MS0 predicts that Na₂LiMoF₆ [Fm3̄m] has a mean electron mass of 0.60 m_e.

PET-OMat-S (machine-learned potential) gives MoCr₂Al [Fm3̄m] a longitudinal speed of sound in a polycrystal of 6.510 km/s, a transverse speed of sound in a polycrystal of 3.890 km/s and an elastic Debye temperature of 535.4 K.

PET-MAD-S 1.6 (machine-learned potential) predicts that Ag2HgSiSSe3 [Cm] has a volume of 24.9 Å³/atom.

PET-MAD-S 1.6 (machine-learned potential) gives Nb₂Pd [Fmmm] (biaxial ε∥ = -1%, (100) plane) (remark: without LO-TO splitting) a top optical phonon of 225 cm-1.

PET-OMat-S (machine-learned potential) predicts that SnGeSi [P3m1] has a volume of 26.5 Å³/atom.

r2SCAN predicts that Zr₆Al₂GaC₃ [C2/m] (under biaxial strain of -3% in the (001) plane, other dimensions fixed) (remark: without LO-TO splitting) has a top optical phonon of 628 cm-1.

PET-OMat-S (machine-learned potential) gives InGa2AlAs2P2 [P2] an energy of mixing from InGa2AlP4 and InGa2AlAs4 in the P-42m structure of 7.821 meV/atom.

r2SCAN predicts that ScIn₃GaN₅ [R3m] (under biaxial strain of -2.25% in the (0001) plane, other dimensions fixed) has a lowest optical phonon at the zone centre (negative if imaginary) of 47.57 cm⁻¹.

r²SCAN+D3(BJ) gives 1T-GeS₂ an energy relative to the I-42d structure of 117.8 meV/atom.

PET-OMat-S (machine-learned potential) gives Cd₂Zn₂S₃Se [P3m1] an elastic constant C44 of 16.46 GPa, a Poisson's ratio (Hill average) of 0.338, a longitudinal speed of sound in a polycrystal of 4.225 km/s, a transverse speed of sound in a polycrystal of 2.091 km/s and an elastic Debye temperature of 242.5 K.

GW (G₀W₀@r²SCAN) predicts that ScSeF [P6₃/mmc] (keeping the YSeF lattice) has a computed smallest direct gap of 2.481 eV.

r2SCAN gives rock-salt LaO [Fm-3m] (-1.5% biaxial strain in the (001) plane) a volume of 16.7 Å³/atom.

HISS predicts that Cs₂GaF₅ [P4/mmm] has a mean electron mass of 0.58 m_e.

MS-PBEl predicts that Sn₃Ge₈Si [P3m1] (remark: doubtful: it includes the strain energy of another functional's geometry) has an energy of formation of 0.10 eV/atom.

In the lab, TiCo2Al (Fm-3m) shows a saturation moment per atom of 0.175 μB (L2_1). SOGGA predicts that Heusler TiCo₂Al [Fm3̄m] has a net moment of 0.24 μB/atom.

vdW-DF-cx predicts that TiSi₅C₆ [P3m1] (remark: doubtful: it includes the strain energy of another functional's geometry) has an energy of formation of -0.22 eV/atom.

r2SCAN gives AlO [Immm] a density of 2.854 g/cm³, a mean distance to the nearest neighbour of 1.887 Å, a lattice constant a of 3.257 Å, a lattice constant b of 3.704 Å, a lattice constant c of 8.292 Å and a mean distance from the Al site to its 4 nearest neighbours of 1.917 Å.

LAK predicts that ScZr₂Zn₆ [P6/mmm] has a computed band gap of 0.00 eV.

AM05 predicts that Zr₅Al [Cmmm] (remark: doubtful: it includes the strain energy of another functional's geometry) has an energy of formation of -0.17 eV/atom.

r2SCAN gives ordered AlP₀.₂₅As₀.₇₅ [R3m] (biaxial ε∥ = -1%, (0001) plane) a strain normal to the (0001) plane of 0.499 %.

rev-vdW-DF2 gives Hf₃TeS₂H₃Br₃ [Cm] a hole mass (harmonic mean over directions) of 0.771 m_e.

PBEsol gives HfNb2Mo3N6 [P312] a lattice constant a of 5.003 Å, a lattice constant c of 5.729 Å, a density of 9.843 g/cm³ and a mean distance to the nearest neighbour of 2.188 Å.

PBEsol gives Zr₂IrPtCu₂Al₂ [P4̄m2] an energy of formation of -0.69 eV/atom.

When BaCu4As2 (R-3m) at ambient pressure is measured, the volume is 18.09 Å³/atom (diffraction). PET-OMAD-S (machine-learned potential) gives BaCu₄As₂ [Cmmm] (P = 10 GPa) a volume of 15.9 Å³/atom.